LaPd7 [Fm-3m, No. 225], neutral vacancy on the lanthanum sublattice (VLa), 32 atoms per supercell
functional: DFT-HSE06
remark: doubtful
density of states within about 0.4 eV of the Fermi level: 0.756 states/eV per atom

CsNaHgS2 [C2/m, No. 12], neutral native sodium interstitial (Na_{i}), 30-atom host supercell, chemical potentials taken from the elemental phases
functional: DFT-PBEsol
defect formation energy: 0.6 eV

half-Heusler MgCuSb, silver replacing magnesium (AgMg), 12.5% Ag substitution
functional: DFT (LDA)
density of states within about 0.4 eV of the Fermi level: 0.189 states/eV per atom

Heusler ScPt2In, (110) face, slab thickness = 6.9 Å
functional: DFT-PBEsol
remark: doubtful
density of states within about 0.2 eV of the Fermi level: 0.544 states/eV per atom

YScSi [I4/mmm, No. 139]
functional: SevenNet-l3i5 (machine-learned potential)
volume: 23 Å³/atom

La2Rh2Zn, (001) surface slab, around 12 Å in thickness, indices relative to the ordered structure's axes, outermost Rh exchanged for Co
functional: DFT-PBEsol
density of states within about 0.2 eV of the Fermi level: 0.673 states/eV per atom

A15 W
functional: DFT-PBEsol
density of states within about 0.4 eV of the Fermi level: 0.441 states/eV per atom

RhGaO4 [I41md]
functional: HISS
remark: doubtful
theoretical smallest direct gap: 0.752 eV

ferroelectric LiTaO3 [R3c], Ge substituting for O, 1 in 24
functional: DFT-HSE06
remark: doubtful: a label or description may not fit the structure that was computed
mean distance from the doped site to its 4 nearest neighbours: 2.369 Å

MgZr2N [R3m], (11-20) surface, 9.8 Å film
functional: DFT-PBEsol
density of states within about 0.2 eV of the Fermi level: 0.795 states/eV per atom

SrLaPt2P2 [P63/mmc, No. 194]
functional: DFT-r2SCAN
lattice constant a: 4.171 Å
lattice constant c: 17.20 Å

Ca3LaAu4 [Im-3m, No. 229], neutral lanthanum on the gold site (LaAu), 32-atom host supercell, chemical potentials taken from the elemental phases
functional: DFT-r2SCAN
defect formation energy: 2.6 eV

PbSn2CdTe4 [Pmmm]
functional: DFT-PBEsol
volume: 31 Å³/atom

Pd2SbTe3 [P-3], Sn substituting for Sb, 1 in 6
functional: DFT-HSE06
density of states within about 0.4 eV of the Fermi level: 0.371 states/eV per atom

TiVO4 [Imm2, No. 44]
functional: DFT-PBEsol
energy of formation: -2.7 eV/atom

In2Ga2Al3Sb7 [Imm2, No. 44], neutral antimony on the indium site (SbIn), 28 atoms per supercell
functional: DFT-HSE06
mean outward shift of the defect site's first shell of neighbours: 0.144 Å
largest shift of a host atom: 0.226 Å

WMoS2Se2 [Pmc21, No. 26], two-dimensional structure, 1-layer slab
functional: rev-vdW-DF2
remark: doubtful
mean electron mass: 0.47 m_e

Ba2Pd6SnP [R-3m, No. 166], neutral vacancy on the barium sublattice (VBa), 30-atom host supercell, chemical potentials taken from the elemental phases
functional: DFT-PBEsol
defect formation energy: 3.7 eV

Mg5Y, (101) surface slab, ~13 Å slab cut parallel to {301} of the tetragonal parent structure, with Cd occupying the outermost Mg sites
functional: DFT-r2SCAN
density of states within about 0.2 eV of the Fermi level: 0.662 states/eV per atom

Zr2Pd3NiAl2 [P3m1, No. 156]
functional: DFT-PBEsol
lowest optical phonon at the zone centre (negative if imaginary): 89.91 cm⁻¹

Sc4Pt2PdAg [R-3m, No. 166], neutral scandium on the platinum site (ScPt), 32-atom host supercell, chemical potentials taken from the elemental phases
functional: PET-OMat-S (machine-learned potential)
defect formation energy: 3.2 eV

Ag3F8 [P21/c], Hg substituting for Ag (site 1 of 2), 16.7% Hg
functional: DFT-PBEsol
density of states within about 0.4 eV of the Fermi level: 0.295 states/eV per atom

CaCl2 [P42/mnm, No. 136]
functional: r2SCAN+D3(BJ)
volume: 28 Å³/atom
measured: CaCl2 (Pnnm): volume = 28.09 Å³/atom (diffraction)

AlTaNbW5 [Pm, No. 6]
functional: MS1
density of states within about 0.4 eV of the Fermi level: 0.638 states/eV per atom